Simulation summary

compound  space group  method  result  expt.
AlGa₂Co  Cmcm, No. 63  r2SCAN  imaginary part of the interband dielectric function at 0.5 eV 37; imaginary part of the interband dielectric function at 0.75 eV 38; imaginary part of the interband dielectric function at 1 eV 19; imaginary part of the interband dielectric function at 1.25 eV 29; imaginary part of the interband dielectric function at 1.5 eV 20; imaginary part of the interband dielectric function at 2 eV 28  -
Pd₂Sc₃Si₃  Cmcm, No. 63  r2SCAN  free-carrier plasma frequency 2.58 eV; Fermi-surface rms average of vF 3.43 ×10⁵ m/s; product of electrical resistivity ρ and carrier mean free path λ 27.6 ×10⁻¹⁶ Ω m²; minimum plasma energy ħω_p 1.47 eV; maximum plasma frequency 3.00 eV; resistivity scaling figure of merit ρλ for the best axis 21.0 ×10⁻¹⁶ Ω m²  -
ZnRh₃Ni₃  R3̄, No. 148  r2SCAN  number of electrons in occupied 3d states per Ni atom 8.8; occupied Ni 3d band centre relative to EF -2.20 eV; number of electrons in occupied 4d states per Rh atom 8.4; occupied Rh 4d band centre relative to EF -2.90 eV; number of electrons in occupied 3d states per Zn atom 10; occupied Zn 3d band centre relative to EF -7.28 eV  -
Ga₄RuY  Pmma, No. 51  r2SCAN  Ru–Ga nearest-neighbor distance 2.36 Å; Y–Ru nearest-neighbor distance 2.93 Å  -
CaIr4Sn6  I-42m  r2SCAN  volume-specific absorption cross-section σ_abs/V of a small sphere in H₂O (400–700 nm) 7.6 μm²/μm³; volume-specific absorption cross-section σ_abs/V of a small sphere in H₂O (700–1350 nm) 4.6 μm²/μm³  -
BaS₂ (barium disulfide)  I4/mcm, No. 140  r2SCAN+rVV10  computed min. direct gap 2.05 eV  -
Hg₂LiRb₃F₉  P3̄m1, No. 164  r2SCAN  Li–F nearest-neighbor distance 2.06 Å; Hg–F nearest-neighbor distance 2.19 Å; Rb–F nearest-neighbor distance 3.01 Å  -
Sn₄Ag₄Ba₃  Immm, No. 71  r2SCAN  wavelength of the dip in R(λ) 500 nm; reflectivity at the dip wavelength 38 %  -
Ru₆ZrHf₅  Cmmm, No. 65  r2SCAN  ε′(633 nm) 7.2; imaginary dielectric function ε2(633 nm) 24  -
C₆H₁₀N₈O₁₂Sr  C2/c, No. 15  r2SCAN+rVV10  V/N 9.7 A^3/atom  volume 10.32 Å³/atom (296 K, diffraction)
InAs3O9  Cc  r2SCAN  As–O nearest-neighbor distance 1.63 Å; In–O nearest-neighbor distance 2.12 Å  -
GaPt₂Zr₂  C2/c, No. 15  r2SCAN  CIELAB lightness L* 77; color coordinate a* 3; color parameter b* 4; colour coordinate C* (CIELAB) 5  -
ZrNp₃Rb₄S₈  R3̄m, No. 166  r2SCAN+rVV10  formation energy -1.86 eV/atom  -
Zr3Si  P42/n  r2SCAN  elastic shear modulus 58.7 GPa; Young's modulus 151 GPa; Poisson's ratio ν 0.28; density ρ 6.06 g/cm³; bulk modulus 117 GPa; universal anisotropy index (5G_V/GR + KV/KR − 6) 0.08  -
Ni₃SrGe₂  C2/m, No. 12  r2SCAN  Sr 4d PDOS at EF (states/eV/Sr atom) 0.47; Ni 3d PDOS at EF (states/eV/Ni atom) 0.77; Ge 4s PDOS at EF (states/eV/Ge atom) 0.037; Ge 4p PDOS at EF (states/eV/Ge atom) 0.46  -
Ni₄TiAs₂  P4₂/mnm, No. 136  r2SCAN  Ni NQCC (absolute value) 9.05 MHz; highest-frequency Ni NQR line 4.83 MHz; main component Vzz of the EFG tensor at As -2.32 ×10²¹ V/m²; As-site field-gradient asymmetry parameter 0.36; As NQCC (absolute value) 17.5 MHz; highest-frequency As NQR line 8.92 MHz  -